Computed values

With LDA (VWN), we obtain for CaCu5-type LaCo5 (space group P6/mmm) a magnetic moment of 1.1 μB/atom. When it is measured, the saturation moment per atom is 1.21 μB.

Calculations on NbP (space group I41md) ((110) biaxial strain, ε = -1%) with DFT-PBEsol yield a lowest optical phonon at the zone centre (negative if imaginary) of 190.5 cm⁻¹.

Calculations on IrRhCo2 (space group Cm) (uniaxial strain ε = -2% along [010]) with WC yield a density of states within about 0.2 eV of the Fermi level of 1.443 states/eV per atom, a mean Fermi velocity of 3.089 10⁵ m/s, a spin polarisation near the Fermi level of -0.20 % and a largest spin moment on one atom of 1.105 μB.

With DFT-PBEsol, we obtain for Li2MnN2 (space group P-3m1) (+1.5% uniaxial deformation along [1-100], cell otherwise fixed) a lowest optical phonon at the zone centre (negative if imaginary) of 298.8 cm⁻¹.

Calculations on HfTiN (space group Cmmm) (+3.6% uniaxial strain along [001]) with DFT-PBEsol yield a density of states within about 0.2 eV of the Fermi level of 0.483 states/eV per atom, an energy relative to the unstrained cell of 19.54 meV/atom and a uniaxial stress, positive in tension of 12.49 GPa.

With DFT-PBE, we obtain for ordered BaPd2P0.5As1.5 (space group P4mm) (remark: doubtful) a density of states within about 0.2 eV of the Fermi level of 0.407 states/eV per atom.

Calculations on CaCu5 (space group P6/mmm) (lattice fixed to that of YCu5) with DFT (r2SCAN) yield a density of states at the Fermi level of 0.397 states/eV per atom.

Calculations on anti-K2NiF4-type Sr4Sb2O (shear strain of +2.25% between the [100] and [001] directions) with PET-OMat-S (machine-learned potential) yield an energy relative to the unstrained cell of 1.178 meV/atom and a shear stress of 0.544 GPa.

With GFN1-xTB (tight binding), we obtain for ordered W0.75Mo0.25S1.5Se0.5 (space group Imm2) ((010) biaxial strain, ε = -1%) a hole mass (harmonic mean over directions) of 1.054 m_e, an energy relative to the unstrained cell of 2.419 meV/atom and a mean in-plane stress, positive in tension of -2.236 GPa.

Calculations on ZrPCl (space group P3m1) (+2.4% (0001) biaxial strain, out-of-plane dimension fixed) with DFT (LDA) yield a lowest optical phonon at the zone centre (negative if imaginary) of 138.1 cm⁻¹.

Calculations on TaWSe4 (space group P-6m2) (uniaxial strain ε = +1% along [11-20]) with PBE+D3(BJ) yield a density of states within about 0.2 eV of the Fermi level of 0.435 states/eV per atom, an energy relative to the unstrained cell of 0.958 meV/atom and a uniaxial stress, positive in tension of 1.564 GPa.

Calculations on CaCdF4 (space group P4/mmm) (+1.6% (100) biaxial strain, out-of-plane dimension fixed) with DFT-PBE yield a hole mass (harmonic mean over directions) of 2.070 m_e, an energy relative to the unstrained cell of 3.303 meV/atom and a mean in-plane stress, positive in tension of 2.824 GPa.

Calculations on ordered Ga0.5Al0.5As0.5Sb0.5 (space group P3m1) with PBE0 yield a calculated band gap of 1.3 eV.

With DFT (LDA), we obtain for PbZn2SeTe2 (space group Imm2) a calculated smallest direct gap of 1.161 eV.

Calculations on Ta2N (space group P-31m) with DFT-PBEsol yield a formation energy of -1.1 eV/atom. Experiment gives Ta2N (P-31m) a formation enthalpy of -270.7 kJ/mol (298.15 K, combustion bomb calorimetry).

With rev-vdW-DF2, we obtain for Sr2Sn2As3Cl3 (space group Cm) ((100) biaxial strain, ε = -2.25%) (remark: doubtful) a lattice constant a of 15.83 Å, a lattice constant b of 4.180 Å, a lattice constant c of 8.795 Å, a mean distance to the nearest neighbour of 2.822 Å, a shortest distance from Sr to its first shell of neighbours of 2.840 Å and a longest distance from Sr to its first shell of neighbours of 3.292 Å.